Computed values

N substituting for O (next to 2 Fe and 2 Ti) in FeTi2O5 in P-1 (1 in 20) was studied in r2SCAN (remark: doubtful), where its net spin magnetic moment per cell equals 0.041 Bohr magnetons and its largest on-site spin moment equals 3.686 Bohr magnetons.

Fe substituting for Cu (next to 7 Cu, 2 Ni and 3 Zn) in NiCu7Zn4 in P-1 (1 in 14) was studied in HSE12s, where its electronic density of states near the Fermi level (within about 0.4 eV) equals 0.217 states/eV per atom, its spin polarization around the Fermi energy equals -5.16 %, its net spin magnetic moment per cell equals 5.333 Bohr magnetons and its largest on-site spin moment equals 3.512 Bohr magnetons.

Within r2SCAN+D3(BJ), Mg2Cd3S5 in Imm2 is found to have a computed maximum gap around the Fermi energy of 2.234 eV and a computed energy gap between occupied and unoccupied states of 2.234 eV.

Pb6SnS7 in Immm was studied in r2SCAN, where its unit-cell edge length a equals 4.208 Å, its length of lattice vector b equals 5.955 Å and its cell parameter along the c axis equals 29.47 Å.

a BaMgAg2In(100) slab in I-4m2 (9.0 Å thick film) was studied in r2SCAN+SOC, where its electronic density of states near the Fermi level (within about 0.2 eV) equals 0.515 states/eV per atom.

Within PBEsol, V_Ge (q = 0) in Sc4GeAsTe2 in P2/m (calculated in a cell of 32 atoms) is found to have an electronic density of states near the Fermi level (within about 0.4 eV) of 0.422 states/eV per atom.

Within HSE06, As_Ti (q = 0) in TiCrAs in P-62m (calculated in a cell of 27 atoms) is found to have an electronic density of states near the Fermi level (within about 0.4 eV) of 0.329 states/eV per atom, a spin polarization around the Fermi energy of -1.38 %, a net spin magnetic moment per cell of 18.15 Bohr magnetons and a largest on-site spin moment of 2.958 Bohr magnetons.

Within r2SCAN+D3(BJ), C54 TiSi2 is found to have a volume of 13.7 Å³/atom. Experimentally, TiSi2 (Fddd) has a volume of 14.14 Å³/atom (diffraction).